DFT results

formula & space group & case & functional & remark & result & observed \\
\hline
UPS & P4/nmm, tetragonal & - & OFR2 & - & density of states within about 0.4 eV of the Fermi level 1.218 states/eV per atom; spin polarisation near the Fermi level 69.01 %; largest spin moment on one atom 1.976 μB & ordered moment = 1.6 μB (ZrSiS type, for U) \\
B2 VRu & Pm-3m & - & PBEsol & - & volume 13.1 Å³/atom & volume = 13.50 Å³/atom (diffraction) \\
LaYIr$_{2}$Zn & Pmmm, orthorhombic & superlattice with 1/1 periodicity & vdW-DF-cx & - & density of states within about 0.4 eV of the Fermi level 0.596 states/eV per atom & - \\
BaSrSn$_{2}$N$_{4}$ & P222$_{1}$, orthorhombic & superlattice with 2/2 periodicity & PBEsol & - & calculated band gap 1.30 eV & - \\
Cu$_{2}$SnBi & P-6m2, hexagonal & - & r2SCAN & - & volume 20.1 Å³/atom & - \\
Au$_{3}$Sn & Imm2, orthorhombic & - & PET-MAD-S 1.6 (machine-learned potential) & - & shear modulus (Hill average) 11.20 GPa; Young's modulus (Hill average) 32.29 GPa; highest zone-centre vibration of the computed cell 132.1 cm⁻¹; Poisson's ratio (Hill average) 0.442; longitudinal speed of sound in a polycrystal 2.663 km/s; transverse speed of sound in a polycrystal 0.858 km/s & - \\
CuAgAs2S2 & No. 26 & superlattice period 1 + 1 & r2SCAN & doubtful: the gap is so narrow that the bands may be crossed or inverted & calculated band gap 0.03 eV & - \\
YNi & P6$_{3}$/mmc, hexagonal & - & r2SCAN & - & energy of formation -0.31 eV/atom & - \\
wurtzite cadmium sulphide & P6$_{3}$mc, hexagonal & - & PBEsol+D3(BJ) & - & bulk modulus 67 GPa & bulk modulus = 62.7 GPa (greenockite, single crystal, 298 K, adiabatic) \\
La2NiCuAs2 & P-6m2 & - & r²SCAN+rVV10 & - & density of states within about 0.4 eV of the Fermi level 0.588 states/eV per atom & - \\
CsKTlGaPb2 & Pm & 2 + 2 superlattice & r2SCAN & - & mean distance from Ga to its 4 nearest neighbours 2.996 Å; mean distance from Tl to its 4 nearest neighbours 3.142 Å & - \\
ScTiRuCo & P4mm & - & r2SCAN & - & density of states within about 0.4 eV of the Fermi level 0.390 states/eV per atom; spin polarisation near the Fermi level 30.41 %; largest spin moment on one atom 1.184 μB & - \\
AgGaSe2 & P-4m2 & - & PBEsol & - & elastic constant C44 24.38 GPa; Poisson's ratio (Hill average) 0.362; longitudinal speed of sound in a polycrystal 3.840 km/s; transverse speed of sound in a polycrystal 1.786 km/s; elastic Debye temperature 206.7 K & AgGaSe2 (chalcopyrite, I-42d): Debye temperature = 156 K \\
TiWRu$_{6}$Al$_{4}$ & Pmmm, orthorhombic & superlattice with 1/1 periodicity & PET-MAD-S 1.6 (machine-learned potential) & - & bulk modulus 204 GPa & - \\
Ti$_{2}$PSe$_{2}$ & - & atomically thin sheet & HSE06+D3(BJ) & doubtful: it includes the strain energy of another functional's geometry & energy of formation -1.19 eV/atom & - \\
CrSCl & - & sheet, two layers, turned 180°, Cl over Cl & LDA & - & calculated band gap 0.67 eV & - \\
Sr2Fe2Bi2N & C2/m & - & LDA & not the ground state & net moment 0.00 μB/atom & - \\
MgIr2Sn2 & Pmmn & - & MN15-L & doubtful: the run may have ended in a false, metastable or unconverged electronic or spin state & density of states within about 0.4 eV of the Fermi level 0.720 states/eV per atom & - \\
BaEuZn$_{4}$Si$_{3}$Ge & Cm, monoclinic & superlattice with 2/2 periodicity & HSE06 & - & net moment 0.70 μB/atom & - \\
ordered GaP$_{0.5}$Sb$_{0.5}$ & Cm, monoclinic & - & r2SCAN & - & energy of formation -0.29 eV/atom & - \\
Sr$_{4}$Hg$_{3}$Ga & Pmm2, orthorhombic & - & HSE06 & - & calculated band gap 0.00 eV & - \\
LuAgTe$_{2}$ & P-3m1, trigonal & - & PET-OMat-S (machine-learned potential) & - & volume 28.2 Å³/atom & - \\
Ta$_{3}$W$_{3}$Au$_{2}$ & R32, rhombohedral & superlattice with 1/1 periodicity & MS1 & - & density of states within about 0.4 eV of the Fermi level 1.024 states/eV per atom & - \\
LiNbO$_{2}$ (lithium niobite) & P6$_{3}$/mmc, hexagonal & - & PBEsol & - & energy of formation -2.53 eV/atom & - \\
InNbO$_{4}$ (indium niobate) & P2$_{1}$2$_{1}$2, orthorhombic & - & BLYP & - & calculated band gap 2.33 eV & - \\
Ag2BrI & - & sheet, two layers, turned 180°, I over a hollow & rev-vdW-DF2 & doubtful & electron affinity 5.09 eV & - \\
NiPdB & P4/nbm & 2 + 2 superlattice & SOGGA11 & - & density of states within about 0.4 eV of the Fermi level 0.619 states/eV per atom & - \\
BaZn2Bi2 & I4/mmm & - & PBEsol & - & calculated band gap 0.00 eV & - \\
SnHgSe$_{2}$ & - & atomically thin sheet, bilayer, parallel stacking, Se above a hollow site & r²SCAN+D3(BJ) & doubtful & electron affinity 4.22 eV & - \\
ScInTe2 & P-3m1 & 1 + 1 superlattice & PBEsol & - & energy of formation -0.81 eV/atom & - \\
Ti$_{2}$Rh & I4/mmm, tetragonal & - & SCAN & doubtful: it includes the strain energy of another functional's geometry & energy of formation -0.74 eV/atom & - \\
Al2Si2SbP & Pc & 2 + 2 superlattice & PBEsol & - & energy of formation -0.13 eV/atom & - \\